Calculated properties

According to r²SCAN+D3(BJ), lithium iodide in P-3m1, No. 164 has a cell volume per atom of 31.9 Å3/atom. In the lab, LiI (Fm-3m) shows a volume of 27.00 Å³/atom (diffraction).
According to r²SCAN+D3(BJ)-ATM, As<sub>5</sub>In<sub>6</sub>P in P-4m2, No. 115 has a cell volume per atom of 27.7 Å3/atom.
According to DFT-PBEsol, H<sub>2</sub>NaPtRb in R3m, No. 160 has a cell volume per atom of 24.2 Å3/atom.
At the rMS-RPBEl level, As<sub>2</sub>B<sub>3</sub>Sb in I-4m2, No. 119 (at 10 GPa) shows a cell volume per atom of 14.3 Å3/atom.
According to DFT-r2SCAN, As<sub>3</sub>HgMgPSi<sub>2</sub> in P1, No. 1 has a cell volume per atom of 23.0 Å3/atom.
At the DFT-PBEsol level, CdGeO<sub>4</sub>Pb in Pmc2<sub>1</sub>, No. 26 shows a cell volume per atom of 13.8 Å3/atom.
According to rVV10, GeO<sub>8</sub>SiTi<sub>2</sub> in I-4m2, No. 119 has a cell volume per atom of 10.5 Å3/atom.
According to r²SCAN+SOC, AgCs<sub>3</sub>K<sub>2</sub>Sb<sub>2</sub> in R-3m, No. 166 has a cell volume per atom of 41.8 Å3/atom.
At the DFT-r2SCAN level, Cr<sub>2</sub>V in Fd-3m, No. 227 shows a cell volume per atom of 12.3 Å3/atom.
According to r²SCAN+SOC, MgPd<sub>5</sub> in Cmmm, No. 65 (+2.4% biaxial strain in the (001) plane) has a cell volume per atom of 15.2 Å3/atom.
According to HISS, AsGePZn in R3m, No. 160 has a cell volume per atom of 21.2 Å3/atom.
At the MACE-MPA-0 (machine-learned potential) level, trigonal BaSi2 in P-3m1 (-0.75% biaxial strain in the (11-20) plane) shows a cell volume per atom of 25.5 Å3/atom. In experiments on unstrained BaSi2 (P-3m1), the volume is 25.20 Å³/atom (diffraction).
According to vdW-DF-cx, the yttrium aluminum chloride YAlCl6 in C2, monoclinic has a cell volume per atom of 26.2 Å3/atom.
According to DFT-r2SCAN, orthorhombic tridymite (SiO2) in C2221 (-2% biaxial strain in the (100) plane) has a cell volume per atom of 14.2 Å3/atom. Measurements on unstrained SiO2 (C2221) find a volume of 15.08 Å³/atom (diffraction).
At the LAK level, AgAuLa<sub>2</sub> in R3m, No. 160 shows a cell volume per atom of 33.0 Å3/atom.
According to DFT-PBEsol, Cd<sub>2</sub>YZr in P4/mmm, No. 123 has a cell volume per atom of 22.8 Å3/atom.